Within DFT (PBEsol), cubic PtSi (Fm-3m, cubic) is found to have a N(E) within ~0.2 eV of EF of 0.417 states/eV per atom, a Fermi velocity averaged over the Fermi surface of 9.303 10⁵ m/s and an energy difference ΔE with respect to the Pnma phase of 376.9 meV atom⁻¹.
Within MACE-MPA-0 (machine-learned potential), trigonal In6SbAs5 (P3m1, trigonal) is found to have an enthalpy of formation of -0.21 eV/atom.
Within revTPSS, orthorhombic NbMoAl4 (F222, orthorhombic) is found to have a N(E) within ~0.2 eV of EF of 0.825 states/eV per atom.
Within PBEsol+U, Pr2CdTiO6 (Fm-3m) is found to have a magnetic moment per atom of 0.40 Bohr magnetons per atom.
Within DFT (PBE), β-MoSi2 (P6222) is found to have a G_VRH of 149.6 GPa, a Young's modulus E in the Hill approximation of 361.5 GPa, a C11 of 404.9 GPa, a C12 of 72.87 GPa, a C13 of 124.0 GPa and a C33 of 414.5 GPa. When MoSi2 (I4/mmm) is measured, the Young's modulus is 407 GPa (ceramic, 5% porosity). When MoSi2 (tetragonal, I4/mmm) is measured, the shear modulus is 162.9 GPa (298 K, sample density 5.966 g/cm3, about 95% dense).
AlNbBi2Cl2 (P2/m) was studied in PBE+D3(BJ), where its volume equals 24.6 A^3/atom.
Within r2SCAN+rVV10, CoF2 (P42/mnm) (-3.6% biaxial strain in the (001) plane) is found to have a magnetic moment per atom of 0.00 Bohr magnetons per atom.
Within DFT (PBEsol), hexagonal SiC (P6_3/mmc, hexagonal) is found to have a volume of 8.3 A^3/atom. In experiments on SiC (27-layer polytype, R3m), the volume is 10.34 Å³/atom (diffraction).